## rock-salt yttrium monoselenide (Fm-3m)
SevenNet-0 (machine-learned potential) results
V/N: 24.1 Å^3/atom
expt.: volume = 23.19 Å³/atom (diffraction)

## Pd3Ni13 (P-6m2)
PBEsol+DMFT results
largest long-lived d-shell local moment in the paramagnetic state: 0.419 μB
maximum instantaneous local moment of a d shell: 1.046 μB
QP mass enhancement: 2.499

## ReNi4 (I4/m)
DFT (r2SCAN) results
formation energy per atom: -0.03 eV per atom

## Ge2Te3 (P-31m), +1% uniaxial strain along [0001]
r2SCAN+rVV10 results
DOS within ~0.2 eV of EF: 0.363 states/eV per atom
strain energy per atom: 0.228 meV per atom
applied uniaxial stress (σ > 0 for tension): 0.268 GPa

## Pb4N2Se (Cmcm)
DFT (r2SCAN) results
DOS within ~0.4 eV of EF: 0.114 states/eV per atom

## HfSnS3Se (Cm), -0.8% uniaxial strain along [010]
v2-sregTM results
DOS within ~0.2 eV of EF: 0.079 states/eV per atom

## Cd2MoWO8 (I-4)
TPSS results
remark: doubtful
hole effective mass (harmonic mean over directions): 2.707 m_e

## Ag3Rh3Ir6Al4 (Cm)
DFT (r2SCAN) results
formation energy per atom: -0.18 eV per atom

## ordered Hf1.5Zr0.5C (Pm), +2% uniaxial strain along [010], other dimensions held
DFT (r2SCAN) results
DOS within ~0.2 eV of EF: 0.573 states/eV per atom
strain energy per atom: 5.947 meV per atom
applied uniaxial stress (σ > 0 for tension): 5.585 GPa

## MgGeSe2 (P4/mmm)
DFT (r2SCAN) results
modulus of rigidity (Hill average): 45.15 GPa
VRH Young's modulus: 109.9 GPa
elastic stiffness constant C11: 123.8 GPa
elastic stiffness constant C12: 47.61 GPa
elastic stiffness constant C13: 21.70 GPa
elastic stiffness constant C33: 153.3 GPa

## Ag4Zn2SnSiO8 (P1), -1.6% biaxial strain in the (100) plane
DFT-PBEsol results
V/N: 13.5 Å^3/atom

## Pt2Ni2CoRu3 (I4mm)
SevenNet-0 (machine-learned potential) results
formation energy per atom: 0.12 eV per atom